DFT results

Q: What does HSE06 give for Ag2 Cd1 Ge1 Se2 Te2 [Fmm2]?
A: The calculated bandgap is 0.44 eV.

Q: What does N12-SX give for the (100) surface of Cd1 Cs1 Li1 Te2 [I-4m2] (4.6 Å thick)?
A: The calculated bandgap is 2.82 eV.

Task: estimate the LDA result for ordered InSb2O4Br0.5Cl0.5 [I4/mmm].
Answer: calculated bandgap 0.89 eV

Q: What does HSE06 give for Ni3CuSn3 [Cm]?
A: The calculated bandgap is 0.00 eV.

Q: What does PBEsol give for a (100)-oriented film of La1 Rh1 Sb2 (thickness ≈ 13 Å, indices referred to the ordered cell)?
A: The calculated bandgap is 0.00 eV.

Task: estimate the LDA result for the (010) surface of Ba2 Bi1 Nb1 O6 [C2/m] (6.0 Å thick).
Answer: calculated bandgap 3.15 eV
Experiment gives Ba2 Bi1 Nb1 O6 (double perovskite, R-3) a band gap of 2.8 eV (film, 300 K, UV-vis-NIR absorption).

Q: What does WC give for Co1 Fe5 Rh2 [I4/mmm]?
A: The calculated bandgap is 0.00 eV.

Q: What does HISS+SOC give for Hf2 Pt1 Se10 Sn2 [Cm]?
A: The calculated bandgap is 1.40 eV.

Task: estimate the HSE06+D3 result for a 2D sheet of Ge1 I2 La2 [R-3m] (1-layer).
Answer: calculated bandgap 0.78 eV

Q: What does HISS give for the (11-20) surface of Al1 Cu3 [P3m1] (4.0 Å thick)?
A: The calculated bandgap is 0.00 eV.

Q: What does r2SCAN give for Co4 Cu1 Fe1 Pd3 Pt3 [Pm]?
A: The calculated bandgap is 0.00 eV.

Q: What does HISS give for Ag2 Br2 Cl3 Cs3 [I4/mmm]?
A: The calculated bandgap is 3.55 eV.

Task: estimate the HSE06 result for the (110) surface of antifluorite magnesium methanide (15.3 Å thick).
Answer: calculated bandgap 1.32 eV

Task: estimate the HSE06 result for the (11-20) surface of Ca1 Sb2 Ti1 [R3m] (4.0 Å thick).
Answer: calculated bandgap 1.15 eV

Task: estimate the M08-SO result for Bi1 O8 Ta1 Y2 [I-4m2].
Answer: calculated bandgap 6.55 eV

Q: What does PBEsol give for a (100)-oriented film of Hf2 In5 (thickness: approx. 10 Å)?
A: The calculated bandgap is 0.00 eV.